{"compound": "W4BC", "space_group": "Pca21", "system": "2 + 2 superlattice", "method": "OFR2", "electronic density of states near the Fermi level (within about 0.4 eV) [states/eV per atom]": 0.452}
{"compound": "NiAs-type titanium monoselenide", "method": "HSE06", "average volume per atom [Å3/atom]": 16.6, "measured": "volume = 17.06 Å³/atom (diffraction)"}
{"compound": "SnPbSb2O4ICl", "space_group": "Cm", "system": "2 + 2 superlattice", "method": "r2SCAN", "average volume per atom [Å3/atom]": 20.9}
{"compound": "Co4 Cu1 Mn1 Sn2", "space_group": "P4/mmm", "system": "1/1 SL", "method": "HSE06", "remark": "doubtful: it relaxed to a cell whose proportions differ from the given one's by over 8%", "total magnetic moment per atom [Bohr magnetons per atom]": 1.40}
{"compound": "Co1 Fe1 Ge1 Ru1", "space_group": "P3m1", "system": "3/3 SL", "method": "r2SCAN", "average volume per atom [Å3/atom]": 12.5}
{"compound": "3R-NbS2", "space_group": "R3m", "method": "r2SCAN+D3(BJ)", "electronic density of states near the Fermi level (within about 0.4 eV) [states/eV per atom]": 0.695, "Hill shear modulus [GPa]": 28.76, "Hill Young's modulus EH [GPa]": 73.03, "elastic tensor component C11 [GPa]": 185.6, "elastic tensor component C12 [GPa]": 70.52, "elastic tensor component C13 [GPa]": 7.86}
{"compound": "CuAgP2N4", "space_group": "I-4", "system": "1 + 1 superlattice", "method": "r2SCAN", "average volume per atom [Å3/atom]": 10.3}
{"compound": "Ti6AgAu", "space_group": "Pm-3", "system": "1 + 1 superlattice", "method": "PBEsol", "formation energy [eV per atom]": -0.22}
{"compound": "Mg2 O6 Ti1 Zr1", "space_group": "R3", "system": "1/1 SL", "method": "PBEsol", "calculated band gap [eV]": 3.66}
{"compound": "Pt1 Rh1 V10", "space_group": "Pmma", "system": "2/2 SL", "method": "PBEsol", "electronic density of states near the Fermi level (within about 0.4 eV) [states/eV per atom]": 0.854}
{"compound": "B2 Co1 Sc1", "space_group": "Amm2", "method": "PBEsol", "aggregate shear-wave velocity VS [km/s]": 3.935, "θD from elastic constants [K]": 585.6}
{"compound": "Ca1 Ga3 Li1", "space_group": "I-4m2", "method": "PET-MAD-S 1.6 (machine-learned potential)", "average volume per atom [Å3/atom]": 19.4}